Calculated properties

Task: estimate the r2SCAN result for a (110)-oriented Tm₄RhAg surface in #216.
Answer: WF 3.3 eV

Q: What does r²SCAN+rVV10 give for NbMoTe₄ in #187 (remark: the magnetic order is undecided)?
A: The net spin moment is 0.0 μB per atom.

Task: estimate the HSE06 with independent particles, at long wavelengths result for CaO₃ in #41 (wavelength: 589).
Answer: static refractive index (HSE06, independent-particle approximation) 1.66 and Δn(ω→0) (IPA on HSE06 bands) 0.051

Q: What does HSE06 give for CaU₂O₆ in #71?
A: The computed minimum direct band gap is 2.56 eV.

Q: What does PBEsol give for wurtzite-derived magnesium germanium nitride?
A: The K_0 is 154 GPa.

Task: estimate the r²SCAN, with independent particles result for Sc₄Ag₃Zn in #123.
Answer: Im(ñ) of the film at 193 nm 2.35 and film refractive index at 193 nm 1.89

Task: estimate the r2SCAN result for a (011)-oriented Y₃WO₇ surface in #20.
Answer: surface energy γ 0.9 J/m²

Q: What does r2SCAN give for Mn3Si in I-4?
A: The volume is 14 Å³ per atom.
Measurements on Mn3Si (Fm-3m) find a volume of 11.71 Å³/atom (diffraction).

Task: estimate the AMSET without the carriers' screening of phonons (r²SCAN's bands fitted to HSE06's, with spin-orbit coupling) result for CaCu₂O₄ in #88.
Answer: n-type carrier mobility at 900 K computed with AMSET 3 cm² V⁻¹ s⁻¹, AMSET power factor at 900 K and optimal electron doping 7.4 μW/(cm K²), AMSET thermopower at n = 10¹⁹ cm⁻³ and T = 900 K -514 uV/K, zT_max (n-type, 900 K, assumed κ_lat) 0.55, AMSET electron mobility along the second-best axis at 900 K 4 cm² V⁻¹ s⁻¹ and electron POP scattering rate at 900 K (undoped crystal) 200.4 per ps

Task: estimate the r2SCAN result for Sc₃TlN in #221.
Answer: volume 18 Å³ per atom

Task: estimate the Boltzmann equation in r²SCAN+rVV10 result for YSb₃S₆ in #11.
Answer: coherence fraction κ_C/(κ_P + κ_C) at 300 K from r2SCAN BTE calculations 15.18 %, r2SCAN BTE mode-averaged phonon linewidth normalized by frequency at 300 K 4.20 % and average κ_L at 300 K (BTE, r2SCAN) 1.63 W/(m K)

Task: estimate the r²SCAN+rVV10 result for ordered MoTe₀.₅Se₁.₅ in #156.
Answer: lattice thermal conductivity along the most conductive direction at 300 K (BTE, r2SCAN) 38.33 W/(m K)

Task: estimate the OFR2 result for Mn3CoSi4 in R3 (remark: the magnetic order is undecided).
Answer: highest magnetic moment on any atom 0.63 μ_B, spontaneous magnetization 0.00 T, magnitude of the spin polarisation of the Fermi-level density of states 0.00 % and energy gain of the FM state over the most stable alternative spin configuration -2 meV per magnetic atom

Task: estimate the PBEsol result for Ta2Cr2C3 in C2/m.
Answer: K_0 269 GPa

Task: estimate the r2SCAN result for a (201̄)-oriented Fe₅B₂ surface in #15.
Answer: WF 4.7 eV

Q: What does r²SCAN+DMFT at 600 K with a fixed double counting give for MnFe₂Ge₃ in #65?
A: The relative change in ρ at one-tenth of the assumed scattering rate is 14 %, the thermoelectric power factor S²σ of the paramagnetic phase at 600 K from DMFT is 0.1 μW/(cm K²) and the electronic thermal conductivity at 600 K from DMFT is 11.58 W/(m K).

Task: estimate the r2SCAN result for Ni3N in P6322.
Answer: modulus of rigidity 79 GPa and Young's modulus (Y) 213 GPa

Task: estimate the HSE06 result for pseudobrookite-type iron dititanate.
Answer: computed energy gap 1.8 eV

Q: What does r2SCAN give for Ca₃PtZn₂ in #62?
A: The theoretical density is 4.77 g/cm3, the energy above the convex hull of competing phases is 30 meV atom⁻¹, the cohesive energy is 3.02 eV per atom and the electronic density of states at the Fermi level N(E_F) is 0.63 per eV per atom.

Task: estimate the strained cells' levels (r²SCAN, without spin-orbit coupling) result for anorpiment (arsenic trisulfide).
Answer: hole deformation potential Ξ_h 1.2 eV

Q: What does r2SCAN give for CsGa7 in R-3m?
A: The K_0 is 44 GPa.

Task: estimate the r2SCAN result for C36 MgNi₂ in #194.
Answer: hyperbolic bandwidth 0.00 eV, CIELAB chroma 6, perceptual lightness L* 83.4, CIELAB a* 0.00, CIE 1976 colour parameter b* 6 and minimum plasma energy over polarizations 2.29 eV

Task: estimate the r2SCAN result for a (012)-oriented PrThCo₄ surface in #47.
Answer: WF 3.5 eV

Q: What does r2SCAN give for a (123̄2)-oriented tricalcium uranate surface in #148?
A: The surface energy γ is 1.1 J/m².